First-principles data

When CaCl4 in P-1 is calculated with DFT (r2SCAN), the lattice constant a is 5.189 Å, the unit-cell parameter b is 7.539 Å, the cell parameter along the c axis is 7.692 Å, the theoretical density is 2.273 g/cm3, the mean nearest-neighbour distance is 2.470 Å and the mean shortest distance from Cl to any other atom is 2.406 Å. We ran HSE03 on L12 Fe3Ga ((001) in-plane biaxial strain of -2%) and found that its minimum optical phonon frequency ω_min at the Γ point (imaginary modes negative) is 179.1 cm^-1. When Au2SiBi2 in P21/m is calculated with PBEsol+D3, the N(E) within ~0.4 eV of EF is 0.425 states/eV per atom. We ran PET-OMAD-S+D3(BJ) (machine-learned potential) on KLaTl2I6 in R3, No. 146 (remark: doubtful: it relaxed to a cell whose proportions differ from the given one's by over 8%) and found that its volume per atom is 42.2 Å³/atom. When KFe2IO6 in R3, No. 146 is calculated with DFT-PBEsol, the E_form is -1.08 eV per atom. Experiment gives CuI (zinc blende (gamma), F-43m) a highest zone-centre phonon of 133.3 cm⁻¹ (single crystal, 10 K, first-order Raman scattering). When CuI (cuprous iodide) in C2/m, No. 12 is calculated with HSE06+D3(BJ) (remark: without LO-TO splitting), the ω_max(Γ) is 256 cm^-1. We ran DFT-PBEsol on Sr2IrPtIn4 in Amm2 and found that its elastic-constant Debye temperature TD is 213.7 K. When Mg3HgZn4S8 in P3m1 is calculated with DFT-PBEsol, the mh* (harmonic average over directions) is 0.542 m_0, the VRH shear modulus G is 22.77 GPa, the E_Hill is 61.30 GPa, the single-crystal elastic constant C11 is 97.65 GPa and the single-crystal elastic constant C12 is 51.98 GPa. When GaAl3As2Sb2 in P3m1, No. 156 is calculated with PET-MAD-S 1.6 (machine-learned potential), the volume per atom is 26.2 Å³/atom. We ran DFT-PBEsol on NbZr2C in Cmcm, No. 63 ((010) in-plane biaxial strain of +1%) and found that its longest C–neighbour distance in the first coordination sphere is 2.628 Å and its out-of-plane strain ε⊥ for the (010) orientation is -0.692 %. When BaCaW2O8 in I-4, No. 82 is calculated with DFT (r2SCAN), the theoretical density is 6.208 g/cm3, the mean nearest-neighbour distance is 1.930 Å, the lattice constant a is 5.479 Å, the cell parameter along the c axis is 11.99 Å, the mean interatomic distance between barium and its 8 nearest neighbouring atoms is 2.687 Å and the mean interatomic distance between calcium and its 8 nearest neighbouring atoms is 2.555 Å. We ran PET-MAD-S 1.6 (machine-learned potential) on NaZnSb (sodium zinc antimonide) in P63/mmc, No. 194 and found that its E_form is -0.42 eV per atom. We ran DFT (r2SCAN) on Au3Ag in I4/mmm, No. 139 and found that its ρ0λ within the basal plane is 9.900 10⁻¹⁶ Ω m² and its ρλ product along [001] is 9.262 10⁻¹⁶ Ω m². When Rb3AlGa2Bi3H3 in R3 is calculated with MACE-MPA-0 (machine-learned potential), the bulk elastic modulus is 21 GPa. When Pd2CuSn4 in R-3m, No. 166 (2 GPa) is calculated with DFT (r2SCAN) (remark: without LO-TO splitting), the ω_max(Γ) is 224 cm^-1. We ran rVV10 on HfZrTi2S8 in P3m1 (remark: without LO-TO splitting) and found that its ω_max(Γ) is 354 cm^-1.